DFT results

* Ca2CoVO6 (P21/c): r²SCAN+U bulk modulus K 200 GPa
* Ca₂O₂F₂ (#2): r²SCAN+rVV10 bulk modulus K 97 GPa
* BeRuTcY₂B₃ (#7): r2SCAN bulk modulus K 175 GPa
* NiMg₃O₄ (#221): r²SCAN+U bulk modulus K 175 GPa
* LaCaHOCl₂ (#129): r2SCAN bulk modulus K 60 GPa
* hafnium titanate (HfTiO₄) (#29): r2SCAN bulk modulus K 186 GPa [experimental value: HfTiO4 (columbite-type (alpha-PbO2), disordered cations, Pbcn): bulk modulus 147 GPa (ceramic, 300 K, high-pressure x-ray diffraction)]
* Ir₃FeO₆ (#146): r²SCAN+U bulk modulus K 249 GPa
* Y2Zr3Pt6Sb6 (Cm): r2SCAN bulk modulus K 112 GPa
* Pb₂Se₁₁ (#4): r²SCAN+rVV10 bulk modulus K 22 GPa
* MoNb₄Hf (#164): r2SCAN bulk modulus K 172 GPa
* NiPt3O6 (Cmmm): r²SCAN+U bulk modulus K 222 GPa
* ReMoW₃C₅ (#6): r2SCAN bulk modulus K 405 GPa
* Pd₃P₂Se₆S₂ (#164): r²SCAN+rVV10 bulk modulus K 18 GPa
* Al₆Ni₅O₁₄ (#10): r2SCAN bulk modulus K 207 GPa
* Pd₆TeS₈ (#225): r²SCAN+rVV10 bulk modulus K 92 GPa
* Ti₄AlBe₃N₇ (#156): PBEsol bulk modulus K 254 GPa
* Sr2CaHf2Ta2O12 (P1): r2SCAN bulk modulus K 165 GPa
* Ga₂Mg₅Li₅ (#12): r2SCAN bulk modulus K 33 GPa
* In₂TlS₄ (#227): r2SCAN bulk modulus K 59 GPa
* Ga₄GeAs₃ (#215): r2SCAN bulk modulus K 68 GPa
* barium tungstate (BaWO₄) (#141): r2SCAN bulk modulus K 57 GPa [experimental value: BaWO4 (scheelite, I41/a): bulk modulus 52 GPa (300 K, powder x-ray diffraction under pressure)]
* Zn2GeSiN4 (P21): r2SCAN bulk modulus K 200 GPa
* InZnMg₃AsSe₄ (#160): r2SCAN bulk modulus K 53 GPa
* Hg₃As₄O₈ (#14): r²SCAN+rVV10 bulk modulus K 31 GPa
* palmierite-type Nb₂Ba₃O₈ (#166): r2SCAN bulk modulus K 74 GPa
* Rh₃La₄ (#220): r2SCAN bulk modulus K 61 GPa
* Ir₂VTaGe₂ (#122): r2SCAN bulk modulus K 208 GPa
* GaTi₂Ge₃ (#5): r2SCAN bulk modulus K 120 GPa
* Hf₂CeSrO₇ (#74): r2SCAN bulk modulus K 165 GPa
* Ti2CoRu2IrAl2 (R3m): r2SCAN bulk modulus K 230 GPa
* FeSb₂C₆O₆F₁₂ (#128): r²SCAN+U+rVV10 bulk modulus K 17 GPa
* Nb₃IrGa₂O₁₂ (#14): r2SCAN bulk modulus K 229 GPa